Calculated properties

HSE run on Y₄GeSiTe₂ (P2/m, no. 10) finished: calculated electronic band gap = 0.0 eV
HSE run on barium lead iron oxide (Ba₃PbFe₂O₉) (P3̄m1, no. 164) finished: calculated electronic band gap = 0.0 eV
r²SCAN run on yttrium iridium gold germanide (Y₂Ir₃AuGe₄) (P4̄m2, no. 115) finished: partial DOS of Y 4d states at E_F per eV and Y atom = 0.56, partial DOS of Ir 5d states at E_F per eV and Ir atom = 0.53, partial DOS of Au 5d states at E_F per eV and Au atom = 0.21, partial DOS of Ge 4s states at E_F per eV and Ge atom = 0.023, partial DOS of Ge 4p states at E_F per eV and Ge atom = 0.29
r²SCAN run on Sr₂Pt₄Si₃Sb (P4̄m2, no. 115) finished: interband ε_2 at 0.5 eV = 40, interband ε_2 at 0.75 eV = 34, interband ε_2 at 1 eV = 32, interband ε_2 at 1.25 eV = 31, interband ε_2 at 1.5 eV = 22, interband ε_2 at 2 eV = 14
r²SCAN run on cerium rhodium telluride (CeRhTe) (F4̄3m, no. 216) finished: conduction-band density-of-states effective mass = 2.6 m0, electron effective density of states (Nc) at 300 K = 1.1e+20 cm⁻³, CB1–CB2 separation within the CBM spin channel = 0.00 eV, exchange splitting between the conduction band minima of the two spin channels = 0.01 eV, effective mass (holes) = 3.3 m0, m_dh* = 9.2 m0
r²SCAN run on barium palladium zinc arsenide (Ba₂Pd₄ZnAs₃) (P4̄m2, no. 115) finished: Ba 5p PDOS per atom integrated over occupied states = 6.0, barycentre of the filled part of the Ba 5p band referenced to the Fermi energy = -13.29 eV, Pd 4d PDOS per atom integrated over occupied states = 9.4, barycentre of the filled part of the Pd 4d band referenced to the Fermi energy = -3.16 eV, Zn 3d PDOS per atom integrated over occupied states = 10, barycentre of the filled part of the Zn 3d band referenced to the Fermi energy = -7.56 eV
r2SCAN+rVV10 shifted to the HSE06 gap run on rubidium sodium copper bromide (RbNaCuBr₄) (P1̄, no. 2) finished: refractive index at 26° from [001] at a wavelength of 589 nm = 1.66, refractive index for 589 nm light polarised at an angle of 44° to the b-axis = 1.91, refractive index n for 589 nm light polarised nearly normal to the b–c plane = 2.86
r²SCAN run on nickel germanide (Ni₁₉Ge₁₂) (C2, no. 5) finished: average Ni Bader charge = -0.11 e, average Ge Bader charge = 0.18 e
r²SCAN run on K₂SnAs₂O₆ (P3̄m1, no. 164) finished: E_above_hull = 32 meV atom⁻¹, cohesive energy = 4.21 eV/atom, volumetric mass density = 4.27 g/cm^3, formation energy E_f calculated with spin–orbit coupling (SOC) = -1.688 eV/atom
r2SCAN+rVV10 run on C₈H₁₂O₂ (P1̄, no. 2) finished: V/N = 8 Å³ per atom [expt.: volume 8.52 Å³/atom (200 K, diffraction)]
r²SCAN run on scandium gold aluminum carbide (Sc₄AuAlC₂) (P6̄m2, no. 187) finished: Sc 3d PDOS per atom integrated over occupied states = 1.7, Au 5d PDOS per atom integrated over occupied states = 9.7, barycentre of the filled part of the Au 5d band referenced to the Fermi energy = -4.98 eV, Al 3p PDOS per atom integrated over occupied states = 2.3, barycentre of the filled part of the Al 3p band referenced to the Fermi energy = -1.67 eV, C 2p PDOS per atom integrated over occupied states = 3.5
r²SCAN run on TbNiAl2 (Cmcm) finished: V/N = 18 Å³ per atom
r²SCAN run on DyWO₄Br (P1̄, no. 2) finished: single-crystal elastic constant C24 = 2.6 GPa, single-crystal elastic constant C25 = -0.8 GPa, single-crystal elastic constant C26 = 3.4 GPa, single-crystal elastic constant C34 = 4.1 GPa, single-crystal elastic constant C35 = 4.0 GPa, single-crystal elastic constant C36 = 0.6 GPa
r2SCAN+U run on NaMn₂AsO₆ (R3, no. 146) finished: valence-band effective DOS at 300 K = 1.3e+20 cm⁻³, E(VB) − E(VB−1) in the spin channel of the valence-band maximum = 0.35 eV, energy spacing ΔE between the α- and β-spin valence-band tops = 1.70 eV
r²SCAN run on MgCu4In (F-43m) finished: calculated electronic band gap = 0.0 eV
r²SCAN run on thallium nickel platinum oxide (TlNiPtO₄) (Imma, no. 74) finished: mean Ni spin magnetic moment including the spin polarization it induces = 1.44 μ_B